DFT results

Al₂Ga₂SiO₈ (C2/m, no. 12) / HSE06@PBE / computed band gap 5.04 eV
strontium aluminum niobate (P4/mmm, no. 123), -3% biaxial strain in the (100) plane / PBEsol / volume 11.4 Å³/atom
In₈N₇As (Fmm2, no. 42) / PBEsol / volume 16.7 Å³/atom
RuCuAl₄ (P2₁/m, no. 11), -3% uniaxial strain along [001] / PBE / density of states within about 0.4 eV of the Fermi level 0.404 states/eV per atom
CeZrNi₄ (F4̄3m, no. 216), +3% uniaxial strain along [111] / SevenNet-0 (machine-learned potential) / energy relative to the unstrained cell 4.018 meV/atom / uniaxial stress, positive in tension 2.941 GPa
Pb₆OS₅ (C2/m, no. 12) / PBE / computed band gap 0.34 eV
PtNiSi₄ (R3̄m, no. 166), at 2 GPa / PBEsol / lattice constant a 3.951 Å / lattice constant c 19.26 Å / density 7.004 g/cm³ / mean distance to the nearest neighbour 2.358 Å / mean distance from the Pt site to its 8 nearest neighbours 2.467 Å
Sc3InN4 (P21/m) / PBE / electron effective mass 0.46 m_e
WCrB8 (C2/m), -4.5% biaxial strain in the (100) plane, other dimensions held / PBE / mean distance to the nearest neighbour 1.779 Å / shortest distance from W to its first shell of neighbours 2.128 Å / longest distance from W to its first shell of neighbours 2.259 Å
TiCSi₂O₈ (P3, no. 143) / PBE / formation energy -2.38 eV/atom
La₂CoTiO₆ (P4/mmm, no. 123) / AM05 / density of states within about 0.2 eV of the Fermi level 0.181 states/eV per atom / spin polarisation near the Fermi level -10.60 %
BaYbPI (R3m, no. 160) / MACE-MPA-0+D3(BJ) (machine-learned potential) / elastic constant C44 31.87 GPa
iron(III) sulfide (R3̄c, no. 167), -1.5% uniaxial strain along [0001] / PET-MAD-S 1.6 (machine-learned potential) / volume 13.4 Å³/atom
tin dioxide (P3₁21, no. 152), -0.5% biaxial strain in the (10-10) plane / PBEsol / computed band gap 1.68 eV [experiment: unstrained SnO2 (phase not stated): band gap = 3.6 eV (bulk, approximate)]
wurtzite indium phosphide, +1.5% uniaxial strain along [0001] / GW (G0W0 from LDA) / computed band gap 0.92 eV [experiment: InP (P63mc): band gap = 1.42 eV (nanostructure, 300 K, photoluminescence)]
MoSeTe (P6̄m2, no. 187), +4.5% shear strain between [11-20] and [0001] / rVV10 / computed band gap 0.48 eV
indium monosulfide, nanosheet, on the lattice of InSe / PET-OMAD-S+D3(BJ) (machine-learned potential) (remark: without LO-TO splitting) / highest zone-center phonon 271 cm-1
InGaPSb (Pmm2, no. 25), +2.4% biaxial strain in the (100) plane, other dimensions held / PBE / energy relative to the unstrained cell 12.12 meV/atom / mean in-plane stress, positive in tension 2.772 GPa
cinnabar (HgS) (P3221) / PET-OMat-S+D3(BJ) (machine-learned potential) / volume 23.7 Å³/atom [experiment: volume = 23.55 Å³/atom (diffraction)]
TiGa₃ (Pm3̄m, no. 221), on the lattice of ScGa3 / r²SCAN / lowest optical phonon at the zone centre (negative if imaginary) 121.0 cm⁻¹
yttrium tantalate (I4̄m2, no. 119), +1.6% biaxial strain in the (001) plane / rev-vdW-DF2 / computed smallest direct gap 3.012 eV [experiment: unstrained YTaO4 (C2/c): band gap = 5.0 eV (transmittance)]
silica (C2/c, no. 15), -0.75% biaxial strain in the (001) plane / Vashishta (force field) / energy relative to the unstrained cell 0.334 meV/atom / mean in-plane stress, positive in tension -0.519 GPa
BiAlO₃ (I4/mcm, no. 140), on the lattice of YAlO3 / HSE06@PBE / computed band gap 2.82 eV
RuPtCu₂Al₈ (C222, no. 21), -0.75% biaxial strain in the (001) plane / LDA / volume 14.7 Å³/atom
In₃PAs₂ (Imm2, no. 44) / PBEsol+D3(BJ) / shear modulus (Hill average) 28.26 GPa / Young's modulus (Hill average) 73.76 GPa / Poisson's ratio (Hill average) 0.305 / Vickers hardness (empirical estimate) 4.268 GPa / longitudinal speed of sound in a polycrystal 4.318 km/s / transverse speed of sound in a polycrystal 2.288 km/s
NaF (Fm-3m), on the lattice of AgF / PBE / mean distance to the nearest neighbour 2.505 Å / mean distance from the Na site to its 6 nearest neighbours 2.505 Å
half-Heusler MnPtSn (F-43m), +1% biaxial strain in the (111) plane / PBEsol / magnetic moment 1.19 μB/atom [experiment: unstrained MnPtSn (F-43m): net moment = 1.14 μB/atom]
Cd₂HfZrO₆ (P4/mmm, no. 123) / WC / computed band gap 0.00 eV
Fe₄As (P4̄3m, no. 215) / PBE / formation energy 0.75 eV/atom
PbSnBi2 (P3m1) / MS2 / computed band gap 0.00 eV
YPd3Ge (P4mm), +3% biaxial strain in the (001) plane, other dimensions held / r²SCAN / density of states within about 0.2 eV of the Fermi level 0.556 states/eV per atom / energy relative to the unstrained cell 21.57 meV/atom / mean in-plane stress, positive in tension 5.842 GPa
Hf₂VN₃ (I4/mmm, no. 139) / PBE / volume 11.0 Å³/atom